{"formula": "ordered Ga0.2Al0.8P", "sg": "I-4m2, #119", "case": "under biaxial strain of +0.5% in the (001) plane", "xc": "AM05", "volume [Å³/atom]": 21}
{"formula": "intermetallic Pt3Al7", "sg": "Im-3m, #229", "case": "under biaxial strain of -2% in the (110) plane", "xc": "PET-MAD-S 1.6 (machine-learned potential)", "volume [Å³/atom]": 17}
{"formula": "hcp Pt", "xc": "DFT (r2SCAN)", "volume [Å³/atom]": 15, "lab value": "Pt (Fm-3m): volume = 15.09 Å³/atom (diffraction)"}
{"formula": "Ti4Al2CN", "sg": "P-3m1, #164", "xc": "DFT (PBE)", "volume [Å³/atom]": 14}
{"formula": "indium gallium oxide InGaO3", "sg": "P63/mmc, #194", "xc": "rSCAN", "volume [Å³/atom]": 12, "lab value": "volume = 11.42 Å³/atom (diffraction)"}
{"formula": "ordered CdS0.5Se0.5", "sg": "P-4m2, #115", "case": "P-4m2 chemical order, 67% hetero-pairs", "xc": "DFT-LDA", "volume [Å³/atom]": 26}
{"formula": "Ti4IrCu3", "sg": "P4/mmm", "xc": "DFT (PBEsol)", "volume [Å³/atom]": 14}
{"formula": "GaAl2PAs2", "sg": "P3m1, #156", "case": "under biaxial strain of +2% in the (0001) plane", "xc": "DFT (PBEsol)", "volume [Å³/atom]": 23}
{"formula": "intermetallic NiCo5Pd2", "sg": "P3m1, #156", "case": "under biaxial strain of +1.5% in the (0001) plane", "xc": "MACE-MPA-0 (machine-learned potential)", "volume [Å³/atom]": 12}
{"formula": "ordered AlAs0.5Sb0.5", "sg": "R3m, #160", "xc": "PBE+D3", "volume [Å³/atom]": 26}
{"formula": "NbMo3S7Se", "sg": "P3m1, #156", "xc": "GFN1-xTB (tight binding)", "remark": "doubtful: it relaxed to a cell whose proportions differ from the given one's by over 8%", "volume [Å³/atom]": 18}
{"formula": "SnPbSi2Ge4", "sg": "I-4, #82", "case": "under biaxial strain of -1% in the (001) plane", "xc": "DFT (r2SCAN)", "volume [Å³/atom]": 25}
{"formula": "ordered FeSe0.5Te0.5", "sg": "P4/nmm, #129", "case": "ε_[110] = +1%, uniaxial", "xc": "PBE+D3(BJ)", "volume [Å³/atom]": 19}
{"formula": "intermetallic TiTa", "sg": "Cmmm, #65", "case": "under biaxial strain of +3% in the (001) plane", "xc": "DFT (PBEsol)", "volume [Å³/atom]": 17}
{"formula": "CdB2I8", "sg": "P-3m1, #164", "xc": "PBE+D3(BJ)", "volume [Å³/atom]": 40}
{"formula": "hafnium ruthenium titanium oxide HfRu2TiO8", "sg": "Pm, #6", "case": "P = 8 GPa", "xc": "DFT (PBEsol)", "volume [Å³/atom]": 11}